## rock-salt PbSe
PBE results
polycrystalline longitudinal sound velocity: 3.246 km/s
transverse sound velocity v$_{t}$ of the polycrystalline aggregate: 1.860 km/s
elastic Debye temperature θ$_{D}$: 198.2 K
experiment: longitudinal speed of sound 3200 m/s, or 3.2 km/s (300 K, ultrasonic pulse-echo), transverse speed of sound 1760 m/s (NaCl type), Debye temperature 138 K (200 K, calorimetric)

## Pb5S2Te3 (I4/mmm)
PBEsol results
a: 4.436 Å
cell parameter along the c axis: 31.03 Å
crystal density: 8.067 g cm⁻³
average nearest-neighbour interatomic distance: 2.998 Å

## TiHf$_{3}$C$_{3}$N (R3m)
PBE results
N(E) within ~0.2 eV of E$_{F}$: 0.144 states/eV per atom

## Pb$_{2}$SnSeTe$_{2}$ (Imm2), (010)-plane biaxial strain: -0.8%
r2SCAN results
V/N: 32 Å3/atom

## Sr$_{2}$TiHfO$_{6}$ (P4/mmm)
PBEsol results
remark: doubtful
electron effective mass m*: 0.64 mₑ

## TiSnPt$_{2}$S$_{8}$ (C2/m), (001)-plane biaxial strain: +2.4%
PBE results
computed min. direct gap: 0.644 eV

## B-type Gd$_{2}$O$_{3}$
r2SCAN results
remark: doubtful: it includes the strain energy of another functional's geometry
formation enthalpy: -3.7 eV atom⁻¹
experiment: formation enthalpy -1820 kJ/mol (powder, 298.15 K, assessed combustion calorimetry)

## InAuSb$_{2}$ (P3m1), with the lattice vectors of InGaSb$_{2}$
PBEsol results
average nearest-neighbour interatomic distance: 2.699 Å
⟨d$_{NN}$⟩ (Au site, 4-fold coordination): 2.673 Å

## Ag$_{3}$Cu$_{3}$N$_{2}$ (P$\bar{4}$m2)
PET-OMat-S (machine-learned potential) results
remark: without LO-TO splitting
maximum zone-center phonon frequency (no LO-TO splitting): 693 cm-1

## WMoN$_{2}$ (P6$_{3}$/mmc)
PET-OMat-S (machine-learned potential) results
remark: without LO-TO splitting
maximum zone-center phonon frequency (no LO-TO splitting): 582 cm-1

## ZrTi$_{3}$O$_{8}$ (Pm), -2% strain applied along the [100] axis
PBEsol results
V/N: 17 Å3/atom

## TaNbSe2Te2 (P3m1)
r²SCAN+D3(BJ) results
N(E) within ~0.2 eV of E$_{F}$: 0.889 states/eV per atom

## C54 TiSi$_{2}$ (Fddd), P = 1.5 GPa
PET-MAD-S 1.6 (machine-learned potential) results
V/N: 14 Å3/atom
experiment: TiSi2 (Fddd) at ambient pressure: volume 14.14 Å³/atom (diffraction)

## Ba$_{2}$SnGeTe$_{4}$, 2D form
HSE06@PBE results
remark: doubtful
E$_{vac}$ − E$_{CBM}$: 3.0 eV

## Ge$_{3}$Si$_{3}$N$_{8}$ (P$\bar{6}$), ε$_{biax}$ = +1.5% in the (0001) plane, all other strains zero
PBE results
remark: doubtful
reciprocal of the direction-averaged inverse hole effective mass: 2.949 mₑ

## AuInO$_{2}$ (P6$_{3}$/mmc)
PBEsol results
V/N: 15 Å3/atom